{"formula": "In3AlP3Sb", "sg": "Pmm2", "case": "+3% biaxial strain in the (100) plane", "xc": "DFT (r2SCAN)", "remark": "without LO-TO splitting", "highest Γ-point phonon frequency [1/cm]": 353}
{"formula": "NaAlP2S6", "sg": "C2", "xc": "rVV10", "average electron effective mass [m_0]": 0.44}
{"formula": "SrHfO3", "sg": "R-3", "case": "-1% biaxial strain in the (0001) plane", "xc": "TPSSh", "calculated minimum direct energy gap [eV]": 5.853, "experiment": "SrHfO3 (Pnma): band gap = 6.1 eV (film, spectroscopic ellipsometry)"}
{"formula": "Be3ZnSeTe3", "sg": "Pm", "case": "(100) in-plane biaxial strain of +1%", "xc": "DFT-PBEsol", "remark": "without LO-TO splitting", "highest Γ-point phonon frequency [1/cm]": 513}
{"formula": "Lu2MnCo2", "sg": "Immm", "xc": "PBEsol+SOC", "density of states N(E) averaged over approximately EF ± 0.2 eV [states/eV per atom]": 1.013, "maximum atom-resolved spin moment [μB]": 2.182, "largest absolute orbital contribution to an atom's magnetic moment [μB]": 0.011}
{"formula": "Mg6In2C", "sg": "P4/mmm", "xc": "DFT-PBEsol", "volume per atom [Å³/atom]": 19.7}
{"formula": "ZnSnP2", "sg": "R3m", "xc": "hybrid DFT (HSE06)", "calculated minimum direct energy gap [eV]": 0.471, "experiment": "ZnSnP2 (I-42d): band gap = 1.66 eV (298 K, direct)"}
{"formula": "Sr2LaNbO6", "sg": "C2/m", "xc": "DFT (LDA)", "volume per atom [Å³/atom]": 14.5}